Within DFT-HSE06, Cs2KRhCl6 (Fm-3m) (on the lattice of Cs2AgRhCl6) is found to have a calculated smallest direct gap of 3.577 eV and a median energy of the optical transitions of 11.52 eV.

CsBe2I5 (C2) was studied in PET-OMat-S (machine-learned potential), where its shear modulus (Hill average) equals 4.77 GPa, its Young's modulus (Hill average) equals 11.78 GPa, its Poisson's ratio (Hill average) equals 0.234, its longitudinal speed of sound in a polycrystal equals 1.861 km/s, its transverse speed of sound in a polycrystal equals 1.096 km/s and its elastic Debye temperature equals 104.8 K.

trigonal Cr₂PdTe₆ (No. 162) (+0.5% [112̄0] uniaxial strain) was studied in rev-vdW-DF2, where its volume equals 25.2 Å³/atom.

tetragonal Ca₂FeO₃Cl (No. 129) (-2% isotropic strain within the (001) plane) was studied in DFT-PBEsol, where its density of states within about 0.4 eV of the Fermi level equals 0.409 states/eV per atom, its spin polarisation near the Fermi level equals -62.78 %, its largest spin moment on one atom equals 3.030 μB, its energy relative to the unstrained cell equals 5.601 meV/atom and its mean in-plane stress, positive in tension equals -2.798 GPa. In experiments on Ca2FeO3Cl (P4/nmm), the ordered moment is 3.89 μB (for Fe, at 4 K, by neutron diffraction, on a powder).

Within SCAN, Pd2Zn3 (P-3m1) (+1% biaxial strain in the (0001) plane) is found to have a density of states within about 0.2 eV of the Fermi level of 0.351 states/eV per atom.

Within DFT-PBEsol, monoclinic LaRuGeSi (No. 11) is found to have a density of states within about 0.2 eV of the Fermi level of 0.403 states/eV per atom, a shear modulus (Hill average) of 60.14 GPa, a Young's modulus (Hill average) of 154.9 GPa, a Poisson's ratio (Hill average) of 0.288, a longitudinal speed of sound in a polycrystal of 5.245 km/s and a transverse speed of sound in a polycrystal of 2.861 km/s.

tetragonal LiCd₂AlTe₄ (No. 121) was studied in AM05, where its hole mass (harmonic mean over directions) equals 0.323 m_e.

Within PET-OMAD-S (machine-learned potential), orthorhombic NbMoAgAl₅ (No. 25) is found to have a shear modulus (Hill average) of 77.20 GPa, a Young's modulus (Hill average) of 193.2 GPa, a Poisson's ratio (Hill average) of 0.251, a longitudinal speed of sound in a polycrystal of 6.331 km/s, a transverse speed of sound in a polycrystal of 3.650 km/s and an elastic Debye temperature of 484.3 K.

ZrTa2Fe3 (P4/mmm) (+2.4% biaxial strain in the (001) plane, other dimensions held) was studied in AM05, where its net magnetic moment equals 0.32 μB/atom.

naphthalene (C₁₀H₈) (under an applied pressure of 0.5 GPa) was studied in non-SCC DFTB+LJ (tight binding), where its calculated band gap equals 3.68 eV. As measured, C10H8 (P21/c) at ambient pressure has an optical gap of 3.9 eV (lowest singlet exciton).

Within DFT-HSE06, tetragonal Pt₃Ni₄Cu (No. 139) (under an applied pressure of 15 GPa) (remark: doubtful) is found to have a net magnetic moment of 0.52 μB/atom.

Within MACE-MPA-0 (machine-learned potential), NaCuSe (Cmme) (+2% biaxial strain in the (001) plane) (remark: doubtful: it relaxed to a cell whose proportions differ from the given one's by over 8%) is found to have a volume of 25.4 Å³/atom. When unstrained NaCuSe (P4/nmm) is measured, the volume is 19.11 Å³/atom (diffraction).

Within optB88-vdW, tetragonal CaMgTl₂Al (No. 119) is found to have a formation energy of -0.15 eV/atom.

Within rev-vdW-DF2, FeGa (Pm-3m) (remark: without LO-TO splitting) is found to have a highest zone-center phonon frequency of 256 cm-1.

Within r²SCANh, LiCa2AgCl6 (R3) (+2% biaxial strain in the (0001) plane, other dimensions held) is found to have a calculated band gap of 5.04 eV.

Within PET-OMat-S (machine-learned potential), cubic MgZrPdIn (No. 216) is found to have a bulk modulus of 92 GPa.

Within DFT (LDA), tetragonal ordered InP₀.₅As₀.₅ (No. 115) is found to have a bulk modulus of 66 GPa.

tetragonal Ag₄In₃ (No. 139) (under an applied pressure of 10 GPa) was studied in SOGGA, where its volume equals 17.4 Å³/atom.

pyrochlore In₂Si₂O₇ (under an applied pressure of 10 GPa) was studied in DFT-PBEsol, where its volume equals 9.3 Å³/atom. When In2Si2O7 (C2/m) at ambient pressure is measured, the volume is 11.89 Å³/atom (300 K, diffraction).

rhombohedral Zr₂IrGa₃ (No. 166) was studied in PET-OMat-S (machine-learned potential), where its shear modulus (Hill average) equals 71.09 GPa, its Young's modulus (Hill average) equals 181.9 GPa, its elastic constant C11 equals 216.9 GPa, its elastic constant C12 equals 95.11 GPa, its elastic constant C13 equals 90.27 GPa and its elastic constant C33 equals 251.1 GPa.

rhombohedral BaNiTe₂O₈ (No. 148) was studied in SevenNet-0 (machine-learned potential), where its shear modulus (Hill average) equals 14.77 GPa, its Young's modulus (Hill average) equals 39.47 GPa, its elastic constant C11 equals 83.54 GPa, its elastic constant C12 equals 41.57 GPa, its elastic constant C13 equals 24.90 GPa and its elastic constant C33 equals 41.90 GPa.

tetragonal Pt₂AgCu₂ (No. 107) (same cell size and shape as Co₂AgCu₂) was studied in DFT-PBEsol, where its mean distance to the nearest neighbour equals 2.466 Å and its mean distance from the Pt site to its 12 nearest neighbours equals 2.647 Å.

Within PET-MAD-S 1.6 (machine-learned potential), orthorhombic ordered Hf₂In₀.₅Ga₀.₅ (No. 65) is found to have a formation energy of -0.25 eV/atom.

orthorhombic InB₂N₂As (No. 42) was studied in DFT-HSE06 (remark: doubtful: it includes the strain energy of another functional's geometry), where its formation energy equals -0.20 eV/atom.